At the PBE level, a neutral Lu-on-Cu antisite in LuCu4Al8 (Immm) (26-atom cell, from the pure elements) shows a formation energy of 2.27 eV.
According to r2SCAN+rVV10, Cl substituting for O (next to 1 Al and 1 Ta) in Pb2AlTaO6 (P4/mmm) (1 in 18) (remark: doubtful: it includes the strain energy of another functional's geometry) has a substitution energy of 4.69 eV.
According to PBE+D3(BJ), a sheet of MoSSe (C2/m) (2 layers) (remark: doubtful) has a mean electron effective mass of 0.74 electron masses.
At the PBEsol level, the (010) surface of In3GaTe4 (P-1) (20.9 Å film) shows a mean distance to the nearest neighbour of 2.961 Å, a distance between the film's outermost nuclei of 20.90 Å and a shortest distance between two atoms of 2.875 Å.
At the r2SCAN level, cubic CsSbO3 (Pm-3m) shows a volume of 14.1 Å³ per atom.
At the SevenNet-0+D3(BJ) (machine-learned potential) level, a neutral vacant sulfur site in orthorhombic Bi2O2S (Fmmm) (25-site supercell, all Δμ = 0 relative to the elemental phases) shows a formation energy of 1.94 eV.
According to optB88-vdW, bismuth substituting for niobium in trigonal WNbSe2Te2 (P3m1) (1 out of 4) (remark: doubtful: it includes the strain energy of another functional's geometry) has a substitution energy of 3.21 eV.
At the revPBE level, a neutral copper interstitial defect in trigonal ordered W0.5Mo0.5SSe (P3m1) (supercell of 24 atoms) shows a calculated widest gap near the Fermi level of 0.571 eV and a calculated gap between filled and empty levels of 0.000 eV. Experiment gives W0.5Mo0.5SSe (alloy, P63/mmc) an optical gap of 1.74 eV (nanostructure, UV-Vis absorbance).
According to PBEsol, monoclinic SrLaPd4As4 (C2/m) has a formation energy of -0.87 eV per atom.
At the PBEsol level, a (11-20)-oriented surface of trigonal VNbCN (P3m1) (4.3 Å thick film) shows a work function of 3.96 eV.
According to r2SCAN, a (110)-oriented surface of tetragonal TaTe4 (P4/mcc) (18.4 Å thick film) has a surface energy of 0.21 J/m².
According to PBEsol, CaCu5-type YNi5 has a formation energy of -0.33 eV per atom. Experimentally, YNi5 (P6/mmm) has a formation enthalpy of -204.6 kJ/mol (298 K, experimental value quoted from Pasturel et al.).
At the LDA level, a nanosheet of tetragonal NiSe (P4/nmm) (thickness of 2 layers) shows a density of states within about 0.2 eV of the Fermi level of 1.246 states/eV per atom.
According to optB88-vdW, monoclinic ordered TiCl1.5Br1.5 (Pm) has a net magnetic moment of 0.00 μB per atom.
At the r2SCAN level, monoclinic InZnSiN3 (Cc) shows a density of 5.848 g/cm³, a mean distance to the nearest neighbour of 1.847 Å, a lattice constant a of 9.749 Å, a lattice constant b of 5.640 Å, a lattice constant c of 5.171 Å and a β of the conventional cell of 90.08 °.
According to r2SCAN, a (001)-oriented surface of baddeleyite-type TaNO (10.3 Å thick film) has a calculated band gap of 2.17 eV. Experimentally, bulk TaNO (P21/c) has a band gap of 2.29 eV.
According to r2SCAN, manganese substituting for tungsten in hexagonal WSi2 (P6_222) (1 out of 9) has a lattice constant a of 4.570 Å, a lattice constant c of 6.568 Å, a mean distance from the doped site to its 10 nearest neighbours of 2.570 Å and a change in volume per atom of -0.899 %.
At the r2SCANh level, arsenic substituting for sulfur in monoclinic Hf2ZrS2Se4 (Cm) (1 out of 6) (remark: doubtful) shows a calculated widest gap near the Fermi level of 0.386 eV and a net spin moment of the cell of 1 μB.
According to PBE, monoclinic IrNi3Si4 (Pm) has a density of states within about 0.4 eV of the Fermi level of 0.296 states/eV per atom.
According to LDA, a nanosheet of 3R-MoS2 (R3m) (thickness of 2 layers) (remark: doubtful) has an ionization potential of 5.69 eV. In the lab, MoS2 (2H monolayer, P63/mmc) shows an ionisation energy of 6.02 eV (monolayer, UPS).
According to PBE+D3(BJ), a (11-20)-oriented surface of rhombohedral SrCu2Ga (R-3m) (6.4 Å thick film) has a work function of 3.44 eV.
At the LDA level, a (010)-oriented surface of triclinic PdBiSb (P-1) (10.9 Å thick film) shows a density of states within about 0.2 eV of the Fermi level of 0.474 states/eV per atom.
At the AM05 level, the (110) surface of rock-salt ZrN (Fm-3m) (8.1 Å film) (remark: doubtful: it includes the strain energy of another functional's geometry) shows a surface energy of 3.00 J/m².
At the PBE level, orthorhombic ordered AlP0.25As0.75 (Amm2) shows a calculated widest gap near the Fermi level of 1.300 eV and a calculated gap between filled and empty levels of 1.300 eV.
At the PBE level, the (010) surface of Ga4Al2Sb3As3 (Cm) (12.5 Å film) shows an ionization potential of 4.59 eV.
According to PBE+D3, Mg2Zn3CdO6 (Cm) has a mean electron effective mass of 0.21 electron masses.
At the PBE+D3(BJ) level, trigonal ordered In0.75Ga0.25Se0.5S0.5 (P3m1) (biaxially strained by +1.5% in the (0001) plane) shows a calculated gap between filled and empty levels of 0.183 eV.
At the PBE level, a neutral Sb interstitial in Ga2PSb (R3m) (28-atom cell) shows a density of states within about 0.4 eV of the Fermi level of 0.129 states/eV per atom.
According to PBE, a thin (001)-oriented layer of W (thickness ≈ 14 Å) has a lattice constant a of 3.183 Å, a mean distance to the nearest neighbour of 2.705 Å and a height between the outermost atoms of 12.40 Å.
According to PBE, trigonal B6N3Sb2P (P31m) has a calculated band gap of 0.00 eV.
At the PBEsol level, antimony substituting for platinum in rhombohedral LiPtF6 (R-3) (1 out of 4) (remark: doubtful) shows a density of states within about 0.4 eV of the Fermi level of 0.461 states/eV per atom.
At the SCAN level, niobium substituting for hafnium in hexagonal HfMoN2 (P-6m2) (1 out of 9) shows a density of states within about 0.4 eV of the Fermi level of 0.272 states/eV per atom.